DFT results

YScAl2O6 (P21/c, #14) / DFT (r2SCAN) / calculated smallest direct gap: 3.975 eV
HfW2VN2 (P4mm, #99) / SevenNet-0 (machine-learned potential) / wavenumber of the lowest-lying optical phonon at the Brillouin zone centre (negative if imaginary): 82.90 cm^-1
CsHgBr3 (Pm-3m), -3% uniaxial strain along [111], other dimensions held / DFT (r2SCAN) / elastic strain energy: 4.454 meV per atom / uniaxial normal stress (compression negative): -1.317 GPa
SiSn (R-3m, #166), +1% biaxial strain parallel to (11-20) / DFT (PBE) / mean atomic volume: 28.5 Å³ per atom
Ni3Pd (Cmmm, #65) / MEAM (force field) / mean atomic volume: 12.2 Å³ per atom
AgGd2Ge2 (P4/mbm, #127) / DFT (PBE) / mean atomic volume: 22.5 Å³ per atom
La3AlC (Pm-3m), on the lattice of La3InC / DFT (PBEsol) / average nearest-neighbor distance ⟨dNN⟩: 2.797 angstrom / ⟨d⟩ from the Al site to its 12 NNs: 3.652 angstrom
NaMnAs (P4/nmm, #129), -2.4% biaxial strain parallel to (110) / TASK / calculated smallest direct gap: 1.815 eV
TiNbCSi (R3m, #160), at a pressure of 10 GPa / DFT (PBE) / mean density of states in a window of roughly ±0.2 eV centred on EF: 0.581 states/eV per atom / average electron speed at the Fermi level: 4.241 10⁵ m/s
niobium(IV) oxide (NbO2) (C2/m, #12) / vdW-DF2 / mean density of states in a window of roughly ±0.4 eV centred on EF: 0.342 states/eV per atom
B2CS (R3m, #160), at a pressure of 4.5 GPa / DFT (PBEsol) (remark: doubtful) / lattice parameter c: 14.53 angstrom
K2TaSbO6 (P4/mmm, #123) / DFT (PBEsol) / formation enthalpy: -2.20 eV atom⁻¹
HgZn3Te4 (P3m1, #156) / PET-OMat-S+D3(BJ) (machine-learned potential) (remark: without LO-TO splitting) / highest optical phonon frequency at Γ: 193 cm^-1
indium metal (In) (Im-3m, #229) / DFT (PBE) / mean density of states in a window of roughly ±0.2 eV centred on EF: 0.473 states/eV per atom / second-order elastic constant C11: 33.82 GPa / second-order elastic constant C12: 34.29 GPa / second-order elastic constant C44: 9.67 GPa
CuPt-ordered Ga2PAs (R3m) / HSE03 / calculated band gap: 1.72 eV; vs observed: Ga2PAs (alloy, F-43m): band gap = 2.0 eV (300 K)
CsInCl4 (P42/nmc, #137), -0.75% biaxial strain parallel to (001) / DFT (PBEsol) / mean atomic volume: 37.2 Å³ per atom
Ag5As (R32, #155), -1.6% biaxial strain parallel to (0001) / DFT (PBEsol) / Fermi-level density of states: 0.351 states/eV per atom / elastic strain energy: 4.216 meV per atom / average in-plane normal stress (+ tensile, − compressive): -2.591 GPa
cubic perovskite cesium thallium trichloride (Fm-3m, #225), +1.5% [111] uniaxial strain / DFT (LDA) / calculated smallest direct gap: 1.094 eV
CdCl2-type cobalt dichloride, +0.8% [11-20] uniaxial strain / hybrid DFT (HSE06) / calculated band gap: 4.17 eV; vs observed: unstrained CoCl2 (R-3m): optical gap = 3.35 eV (single crystal, charge-transfer absorption edge)
SnSi2Ge3 (P3m1), +2% biaxial strain in the (0001) plane / DFT (PBEsol) / mean atomic volume: 24.3 Å³ per atom
PtNi3GeSi3 (Pm) / DFT (LDA) (remark: doubtful: it includes the strain energy of another functional's geometry) / formation enthalpy: -0.56 eV atom⁻¹
In3Al3N5P (P3m1) / PET-MAD-S 1.6 (machine-learned potential) / second-order elastic constant C44: 44.47 GPa / VRH Poisson's ratio: 0.323 / empirically estimated Vickers hardness: 8.600 GPa / polycrystalline longitudinal sound velocity: 6.555 km/s / polycrystalline transverse sound velocity: 3.349 km/s / ΘD (elastic): 459.8 K
Ga2SeS (Pmn21), at 2 GPa / HSE06@PBE / calculated band gap: 2.40 eV
Cs3SbAsI9 (P3m1, #156) / HSE06@PBE / calculated band gap: 2.06 eV